Calculations on B2 ZrCo with vdW-DF3-opt2 yield a V/N of 16 Å³ per atom. In experiments on it, the volume is 16.29 Å³/atom (diffraction).
Calculations on MnGeP2 (I-42d) with RPBE yield a V/N of 21 Å³ per atom.
Calculations on L12-ordered CrPt₃ with HSE06+D3 yield a V/N of 14 Å³ per atom. Experiment gives it a volume of 14.52 Å³/atom (diffraction).
Calculations on C14 ZrAl₂ with r2SCAN+D3 yield a V/N of 17 Å³ per atom.
Calculations on GaMo₄S₈ (F-43m) with BEEF-vdW yield a V/N of 18 Å³ per atom. Measurements on it find a volume of 17.77 Å³/atom (diffraction).
With r2SCANh, we obtain for NbI5 (P-1) a V/N of 42 Å³ per atom. In the lab, it shows a volume of 37.95 Å³/atom (diffraction).
Calculations on brownmillerite Sr₂Co₂O₅ (Ima2) with RPBE yield a V/N of 14 Å³ per atom. In experiments on Sr2Co2O5 (Ima2), the volume is 13.36 Å³/atom (diffraction).
With DFT (LDA), we obtain for L21 Ru₂TiGe a V/N of 13 Å³ per atom.
With PBE0, we obtain for cubic GeTe a V/N of 26 Å³ per atom. Experimentally, it has a volume of 26.81 Å³/atom (diffraction).
Calculations on Heusler Ni₂HfAl with r2SCAN+D3 yield a V/N of 14 Å³ per atom.
With OFR2, we obtain for C15 LuFe2 (Fd-3m) a V/N of 15 Å³ per atom.
With r2SCAN+D3, we obtain for TlAgTe₂ (I-4m2) a V/N of 29 Å³ per atom. In the lab, it shows a volume of 29.23 Å³/atom (diffraction).
Calculations on Ba₂GdInSe₅ (Cmc2₁) with DFT (LDA) yield a V/N of 28 Å³ per atom. As measured, Ba2GdInSe5 (Cmc21) has a volume of 29.57 Å³/atom (153 K, diffraction).
Calculations on Ti2Ag (I4/mmm) with r2SCAN0 yield a V/N of 17 Å³ per atom.
Calculations on rock-salt YbSe (Fm-3m) with rev-vdW-DF2 yield a V/N of 24 Å³ per atom. Experiment gives YbSe (Fm-3m) a volume of 22.67 Å³/atom (diffraction).
Calculations on gray As (R-3m) with optB88-vdW yield a V/N of 23 Å³ per atom. Experimentally, As (R-3m) has a volume of 21.52 Å³/atom (299 K, diffraction).